Computed values

[DFT (PBE)] AgNaSe (space group Pnma, no. 62), at 8 GPa: V/N = 19.0 A^3/atom
[DFT (PBE)] O6Pb2SbV (space group Amm2, no. 38): V/N = 19.4 A^3/atom
[WC] ordered NbW0.5Mo0.5 (space group Pmm2, no. 25): V/N = 16.5 A^3/atom
[DFT-LDA] CuS (space group P42/mmc, no. 131), +1% uniaxial strain along [110]: V/N = 17.0 A^3/atom; vs experiment: unstrained CuS (P63/mmc): volume 17.01 Å³/atom (diffraction)
[r2SCAN meta-GGA] ordered Zr0.5Ti0.5TaSi2 (space group Pmm2, no. 25): V/N = 16.0 A^3/atom
[MACE-MPA-0 (machine-learned potential)] AlAs3Ga2 (space group Cm, no. 8), -0.5% uniaxial strain along [100]: V/N = 23.5 A^3/atom
[DFT (PBE)] CoPt3Si8Ti4 (space group Pm, no. 6): V/N = 15.3 A^3/atom
[WC] AsBeLi (space group P4/nmm, no. 129), -2% uniaxial strain along [100]: V/N = 14.0 A^3/atom; vs experiment: unstrained AsBeLi (P4/nmm): volume 14.57 Å³/atom (diffraction)